Simulation summary

compound & symmetry & system & theory & remark & electron work function [eV] & experimental value \\
\hline
Ni2B (nickel boride) & I4/mcm, tetragonal & (100) surface, film 9.8 angstroms in thickness & DFT-LDA & - & 4.5 & - \\
L12 MnPt3 & Pm-3m & (111) surface, 8.9 Å film & r²SCAN & - & 5.1 & - \\
HfSeTe & P3m1, trigonal & two-dimensional (2D) nanosheet, number of layers: 4 & PW91 & doubtful & 4.9 & - \\
Pt2GeSi & Pmn2_1, orthorhombic & (100) surface, film 9.1 angstroms in thickness & GGA-PBEsol & - & 4.9 & - \\
PdAsSe & - & (110) surface slab, thickness: approx. 9 Å & r²SCAN & - & 5.2 & - \\
Co2Si & Pnma & (001) surface, 13.9 Å film & GGA-PBEsol & - & 4.7 & - \\
CuAuSn intermetallic & I4/mmm, tetragonal & (001) surface, film 12.8 angstroms in thickness & GGA-PBEsol & - & 4.6 & - \\
AlAs (aluminum arsenide) & - & (110) surface slab, about 10 Å thick, with nitrogen in place of the outermost arsenic & AM05 & - & 4.7 & - \\
TaNb2CN2 & Immm, orthorhombic & (001) surface, film 14.0 angstroms in thickness & GGA-PBEsol & - & 3.4 & - \\
MoO2 (molybdenum oxide) & Fd-3m, cubic & (001) surface, film 6.1 angstroms in thickness & BLYP & - & 4.8 & MoO2 (P21/c): work function = 5.9 eV (photoemission spectroscopy) \\
HfN & P63/mmc & (10-10) surface, 5.4 Å film & PW91 & - & 3.3 & HfN (Fm-3m): work function = 3.7 eV \\
PtTe (platinum telluride) & R-3m, rhombohedral & two-dimensional (2D) nanosheet, number of layers: 1 & DFT-LDA & - & 4.8 & - \\
RuCo3Ni2 intermetallic & P3m1, trigonal & (11-20) surface, film 5.1 angstroms in thickness & GGA-PBEsol & - & 4.6 & - \\
rhombohedral graphite (C) & R-3m & sheet, 4 layers & HSE & - & 4.4 & C (graphene, P63/mmc): work function = 4.5 eV (monolayer, UPS) \\
AuAg3 intermetallic & Pmmn, orthorhombic & (001) surface, film 5.0 angstroms in thickness & GGA-PBE & - & 4.7 & - \\
VW2Si6 (vanadium tungsten silicide) & Immm, orthorhombic & (010) surface, film 7.8 angstroms in thickness & r²SCAN & - & 4.5 & - \\
LiB2C4 & Amm2, orthorhombic & (010) surface, film 11.8 angstroms in thickness & GGA-PBEsol & - & 5.9 & - \\
GaSb (gallium antimonide) & - & (110) surface slab, about 9 Å thick, with nitrogen in place of the outermost antimony & revPBE & - & 4.6 & - \\
PbGe5 (lead germanide) & C2/m, monoclinic & (110) surface, film 8.0 angstroms in thickness & r2SCAN+D3(BJ) & - & 4.5 & - \\
CdO & Fm-3m & (001) surface, 21.2 Å film & GGA-PBEsol & doubtful & 5.0 & - \\
Ni2GeSi & Pmm2, orthorhombic & (110) surface, film 6.8 angstroms in thickness & GGA-PBEsol & - & 4.8 & - \\
VNiSi & F-43m & (110) surface, 9.6 Å film & optB86b-vdW & - & 4.9 & - \\
CaBi2 & Cmcm & (001) surface, 6.8 Å film & PBEsol+D3(BJ) & - & 3.9 & - \\
Heusler ScCu2In & - & (110) surface, film 6.7 angstroms in thickness & GGA-PBE & - & 4.1 & - \\
CaPd2As2 (calcium palladium arsenide) & I4/mmm, tetragonal & (100) surface, film 6.4 angstroms in thickness & r²SCAN & - & 4.1 & - \\
Zr2PdZn & - & (110) film, about 10 Å thick, with Co for the outermost Pd & GGA-PBE & - & 3.7 & - \\
Mo2AsP & Pmn2_1, orthorhombic & (100) surface, film 6.5 angstroms in thickness & GGA-PBEsol & - & 4.4 & - \\
Zr3C2 (zirconium carbide) & R-3c, rhombohedral & (0001) surface, film 8.0 angstroms in thickness & GGA-PBEsol & - & 4.5 & - \\
α-MoCl3 & C2/m, monoclinic & two-dimensional (2D) nanosheet, number of layers: 2 & DFT-LDA & doubtful & 5.3 & - \\
Hf3CoPd2Ge3 (hafnium cobalt palladium germanide) & Amm2, orthorhombic & (010) surface, film 17.7 angstroms in thickness & GGA-PBE & - & 3.7 & - \\
Al2PbGeI2 & - & two-dimensional (2D) nanosheet & GGA-PBEsol & doubtful & 4.0 & - \\
Ge2SbAuTe5 & P3m1, trigonal & (11-20) surface, film 8.5 angstroms in thickness & DFT-LDA & - & 4.8 & - \\